| Crystal | Space group | System | Functional | Remark | Volume [Å³/atom] | measured |
|---|---|---|---|---|---|---|
| LaYAl2O6 | I-42m | +0.8% uniaxial strain along [100] | PET-OMat-S (machine-learned potential) | - | 10.8 | - |
| orthorhombic MnFe2Pd3Ni6 intermetallic | Pmm2 | +1.6% equibiaxial strain in (001) | PET-OMat-S (machine-learned potential) | - | 12.6 | - |
| C36 Laves phase NbCo2 | - | at 5 GPa | r2SCAN | - | 12.1 | NbCo2 (Fd-3m) at ambient pressure: volume = 12.95 Å³/atom (diffraction) |
| cubic double perovskite Cs2NaBiF6 | - | - | PBEsol | - | 19.1 | volume = 19.40 Å³/atom (diffraction) |
| NbN | Fm-3m | - | MACE-MPA-0 (machine-learned potential) | - | 11.0 | volume = 10.57 Å³/atom (diffraction) |
| tetragonal In2PAs | P-4m2 | - | PET-OMAD-S (machine-learned potential) | - | 26.8 | - |
| rhombohedral MgNiTi2O6 (magnesium nickel titanium oxide) | R3 | +1% equibiaxial strain in (0001) | SevenNet-l3i5+D3(BJ) (machine-learned potential) | - | 10.4 | - |
| tetragonal SnGeSe4 | I-4 | +0.75% equibiaxial strain in (001) | PBE | - | 32.3 | - |
| In2B3Al3N8 | Pm | - | PET-OMat-S (machine-learned potential) | - | 10.0 | - |
| trigonal ScAlN2 (scandium aluminum nitride) | P3m1 | -3.6% uniaxial strain parallel to [11-20] | PET-OMAD-S (machine-learned potential) | - | 12.1 | - |
| FeB4 | Pnnm | -1.5% biaxial strain in the (010) plane | PET-OMAD-S (machine-learned potential) | - | 6.9 | unstrained FeB4 (Pnnm): volume = 7.28 Å³/atom (diffraction) |
| SrCa6Si | P4/mmm | - | PBEsol | - | 34.7 | - |
| orthorhombic PbMg2SeTe2 | Imm2 | +2% uniaxial strain parallel to [010] | PBEsol | - | 34.9 | - |
| CuCoNi2 | P-6m2 | - | PET-OMat-S (machine-learned potential) | - | 11.0 | - |
| trigonal SnSiO4 | P321 | - | r2SCAN | - | 19.4 | - |
| tetragonal RuNiAl2 intermetallic | I4/mmm | - | PW91 | - | 12.9 | - |
| cubic MgSc2N2F2 | F-43m | - | SevenNet-0 (machine-learned potential) | - | 13.7 | - |
| RuO2 | P42/mnm | -1.2% biaxial strain in the (001) plane | PBEsol | - | 10.1 | unstrained RuO2 (P42/mnm): volume = 10.45 Å³/atom (diffraction) |
| KMgP | P4/nmm | - | r2SCAN | - | 24.9 | - |
| rhombohedral GaAl6N7 (gallium aluminum nitride) | R3m | at 10 GPa | PBE+D3 | - | 10.2 | - |
| Ba2TiSnO6 | Pmm2 | +0.5% biaxial strain in the (010) plane | rigid-ion Morse (force field) | doubtful | 13.5 | - |
| monoclinic Ag2ZnC4N4S4 | C2/c | -1.5% uniaxial strain parallel to [100] | PET-OMat-S (machine-learned potential) | - | 22.5 | unstrained Ag2ZnC4N4S4 (C2/c): volume = 19.50 Å³/atom (178 K, diffraction) |
| tetragonal RuPdGe (ruthenium palladium germanide) | P4/nmm | - | PET-OMat-S (machine-learned potential) | - | 15.5 | - |
| monoclinic Ge3Sn3N8 | Pm | - | PBEsol | - | 14.1 | - |
| tetragonal Pb3SnS4 (lead tin sulfide) | P4/mmm | +1.6% equibiaxial strain in (110) | PET-OMat-S (machine-learned potential) | - | 27.3 | - |
| rhombohedral In8P7As | R3 | - | PET-OMat-S (machine-learned potential) | - | 24.5 | - |
| tetragonal W2GeSi3 | I41md | +1% uniaxial strain parallel to [001] | LDA | - | 13.7 | - |
| BCT-ZnO | - | - | MACE-MPA-0 (machine-learned potential) | - | 13.0 | ZnO (P63mc): volume = 11.80 Å³/atom (diffraction) |
| rhombohedral Na2TaNbS6 (sodium tantalum niobium sulfide) | R3 | - | PBE | - | 21.9 | - |
| tetragonal K5Sr2As3 (potassium strontium arsenide) | I4/mmm | - | LDA | - | 33.0 | - |
| monoclinic Fe3NiSb3As5 | Pm | - | PET-OMat-S (machine-learned potential) | - | 17.6 | - |
| orthorhombic TiGeO4 | Pmn21 | - | MACE-MPA-0+D3(BJ) (machine-learned potential) | - | 10.0 | - |